1. ZnTe (F-43m): DFT-LDA volume per atom 26.6 A^3/atom; vs experiment: volume 28.22 Å³/atom (diffraction)
2. δ-NbN: r²SCAN electronic DOS in a window of about ±0.2 eV centered on the Fermi energy 0.475 states/eV per atom, avg. Fermi velocity vF 8.497 10⁵ m/s, Voigt–Reuss–Hill shear modulus 126.5 GPa, E_Hill 335.9 GPa, second-order elastic constant C11 676.6 GPa, second-order elastic constant C12 149.3 GPa; vs experiment: shear modulus 165 GPa (Voigt average of elastic constants measured by neutron scattering), Young's modulus 360 GPa (cubic, 298 K), C11 608 GPa (295 K, neutron scattering), C12 134 GPa (295 K, neutron scattering)